DFT results

DFT-HSE06 gives Se substituting for O (next to 1 Nb) in InNbO4 [P2/c] (1 in 16) a lattice parameter a of 5.013 Å, a b-axis length of 6.046 Å, a cell parameter along the c axis of 5.180 Å, an average distance from the impurity site to its closest neighbour of 2.474 Å and a relative variation of the volume per atom of 8.488 %.
DFT-r2SCAN gives substitutional phosphorus on the nitrogen site (4-fold site) in Ba5TaN4F2 [Cm, no. 8] (1 out of 12) a lattice parameter a of 6.466 Å, a b-axis length of 10.49 Å, a cell parameter along the c axis of 8.003 Å, an average distance from the impurity site to its closest neighbour of 2.440 Å and a relative variation of the volume per atom of 3.543 %.
DFT-r2SCAN gives BaPdGe [P2_13, no. 198] a lattice parameter a of 6.807 Å, a crystal density of 6.663 g/cm³, a ⟨d_NN⟩ of 2.696 Å and a shortest interatomic contact of 2.449 Å. Experimentally, it has a = 6.771 Å (single crystal, single-crystal X-ray diffraction).
DFT-r2SCAN predicts that Fr2Zn2Te3 [P-1, no. 2] has a lattice parameter a of 4.525 Å, a b-axis length of 7.881 Å and a cell parameter along the c axis of 8.586 Å.
DFT-PBEsol gives CoPt4 [R-3m, no. 166] a lattice parameter a of 2.723 Å, a cell parameter along the c axis of 33.40 Å, a crystal density of 19.50 g/cm³, a ⟨d_NN⟩ of 2.638 Å and a shortest interatomic contact of 2.582 Å.
r2SCAN+D3(BJ) predicts that substitutional arsenic on the sulfur site (site 2 of 3) in HfSnS3Te [P3m1, no. 156] (1 out of 12) has a lattice parameter a of 3.734 Å, a cell parameter along the c axis of 12.55 Å, an average distance from the dopant site to its 3 nearest neighbors of 2.636 Å and a relative variation of the volume per atom of 0.809 %.
DFT-r2SCAN gives substitutional cadmium on the copper site in Cu2GeTe3 [Imm2, no. 44] (x_Cd = 25%) a lattice parameter a of 4.546 Å, a b-axis length of 12.79 Å, a cell parameter along the c axis of 5.898 Å, an average distance from the dopant site to its 4 nearest neighbors of 2.836 Å and a relative variation of the volume per atom of 6.549 %.
DFT-r2SCAN predicts that substitutional molybdenum on the hafnium site in ScHfIrCu [F-43m, no. 216] (1 out of 8) has a lattice parameter a of 6.449 Å, an average distance from the dopant site to its 8 nearest neighbors of 2.753 Å and a relative variation of the volume per atom of -1.086 %.
DFT-r2SCAN predicts that WMn2 [P63/mmc] has a lattice parameter a of 4.676 Å and a cell parameter along the c axis of 7.686 Å.
DFT-PBEsol predicts that substitutional chromium on the iron site (site 3 of 6) in Fe6Co2Pd3Ni [P4mm, no. 99] (x_Cr = 8.33%) (remark: doubtful) has a lattice parameter a of 2.628 Å, a cell parameter along the c axis of 20.92 Å, an average distance from the dopant site to its 12 nearest neighbors of 2.579 Å and a relative variation of the volume per atom of -0.579 %.
DFT-r2SCAN predicts that PdTeSe [P21/m] has a lattice parameter a of 5.116 Å, a b-axis length of 3.924 Å, a cell parameter along the c axis of 6.794 Å, a crystal density of 7.628 g/cm³, a ⟨d_NN⟩ of 2.602 Å and a β (conventional cell) of 92.40 deg.
DFT-r2SCAN gives substitutional zinc on the indium site (5-fold site) in BaIrPdIn2 [Cmme, no. 67] (1 out of 12) a lattice parameter a of 6.653 Å, a b-axis length of 6.607 Å, a cell parameter along the c axis of 10.80 Å, an average distance from the dopant site to its 5 nearest neighbors of 2.555 Å and a relative variation of the volume per atom of -1.554 %.
DFT-HSE06 gives substitutional sulfur on the oxygen site in SrCu2O4 [I4_1/a, no. 88] (1 out of 16) a lattice parameter a of 6.065 Å, a cell parameter along the c axis of 9.512 Å, an average distance from the dopant site to its 2 nearest neighbors of 2.104 Å and a relative variation of the volume per atom of 4.427 %.
DFT-r2SCAN gives substitutional nickel on the iron site in MnFeCo2 [P4/mmm, no. 123] (x_Ni = 25%) a lattice parameter a of 4.024 Å, a cell parameter along the c axis of 2.840 Å, an average distance from the dopant site to its 8 nearest neighbors of 2.459 Å and a relative variation of the volume per atom of 0.149 %.
DFT-r2SCAN predicts that Ir substituting for Si in C54 TiSi2 [Fddd] (1 in 24) has a lattice parameter a of 4.791 Å, a b-axis length of 8.212 Å, a cell parameter along the c axis of 8.573 Å, an average distance from the dopant site to its 10 nearest neighbors of 2.658 Å and a relative variation of the volume per atom of 0.677 %.
DFT-r2SCAN predicts that substitutional niobium on the tungsten site (next to 6 Mo and 2 W) in W5Mo7 [C2/m, no. 12] (1 out of 15) has a lattice parameter a of 13.39 Å, a b-axis length of 3.159 Å, a cell parameter along the c axis of 8.954 Å, an average distance from the dopant site to its 8 nearest neighbors of 2.754 Å and a relative variation of the volume per atom of 0.285 %.